According to r²SCAN, LuNbO4 in P-4m2 (on the lattice of ScNbO4) (remark: doubtful) has a directional harmonic mean hole mass ⟨1/m_h*⟩⁻¹ of 1.460 m0.

At the PBE level, monoclinic Ba4Zn2AsPBi2 in Cm (remark: doubtful) shows a directional harmonic mean hole mass ⟨1/m_h*⟩⁻¹ of 0.277 m0.

According to r²SCAN, TaNbO5 in C2/m (-1.2% uniaxial strain along [010]) has a directional harmonic mean hole mass ⟨1/m_h*⟩⁻¹ of 1.897 m0, an elastic strain energy of 3.776 meV/atom and an axial stress under uniaxial loading (tensile positive) of -6.193 GPa.

At the PBEsol+D3(BJ) level, monoclinic Mg2InAl3O8 in Cm (-0.8% (100) biaxial strain) shows a directional harmonic mean hole mass ⟨1/m_h*⟩⁻¹ of 3.617 m0.

According to LDA, orthorhombic antimony(III) selenide in Pnma (uniaxial [010] strain of +1%) has a directional harmonic mean hole mass ⟨1/m_h*⟩⁻¹ of 0.375 m0.

According to rSCAN, polar orthorhombic hafnium dioxide in Pca2_1 has a directional harmonic mean hole mass ⟨1/m_h*⟩⁻¹ of 1.964 m0.

At the r²SCAN level, monoclinic ZrSnO4 in C2 (+0.5% (001) biaxial strain) (remark: doubtful) shows a directional harmonic mean hole mass ⟨1/m_h*⟩⁻¹ of 3.537 m0.

According to r2SCAN+rVV10, orthorhombic MgZn5O6 in C222 (uniaxial [001] strain of +3%) has a directional harmonic mean hole mass ⟨1/m_h*⟩⁻¹ of 0.636 m0.

At the GFN1-xTB (tight binding) level, an atomically thin sheet of Zr3SnS8 shows a directional harmonic mean hole mass ⟨1/m_h*⟩⁻¹ of 0.526 m0.

According to PBE, monoclinic Ga3AlO6 in Cm (at 4 GPa) has a directional harmonic mean hole mass ⟨1/m_h*⟩⁻¹ of 3.944 m0.

According to r²SCAN, Al2B3N3P2 in Cm has a directional harmonic mean hole mass ⟨1/m_h*⟩⁻¹ of 0.431 m0.

According to PBEsol, Mg2GeO2S2 in Cm (-1.2% biaxial strain in the (001) plane) has a directional harmonic mean hole mass ⟨1/m_h*⟩⁻¹ of 0.547 m0, an elastic strain energy of 2.323 meV/atom and an avg. in-plane stress (+ = tension) of -1.913 GPa.

At the PBE+D3(BJ) level, an atomically thin sheet of gallium(II) selenide shows a directional harmonic mean hole mass ⟨1/m_h*⟩⁻¹ of 3.297 m0 and an average two-dimensional elastic modulus E_2D of 69.93 N/m.

At the PW91 level, tetragonal yttrium tantalate in P-4m2 shows a directional harmonic mean hole mass ⟨1/m_h*⟩⁻¹ of 1.543 m0.

At the PBE level, monoclinic Cu2InAlO4 in C2/m (remark: doubtful) shows a directional harmonic mean hole mass ⟨1/m_h*⟩⁻¹ of 3.019 m0.

At the mBJ level, wurtzite zinc(II) sulfide shows a directional harmonic mean hole mass ⟨1/m_h*⟩⁻¹ of 0.605 m0. In the lab, ZnS (P63mc) shows a hole mass of 1.4 m_e (along c, top).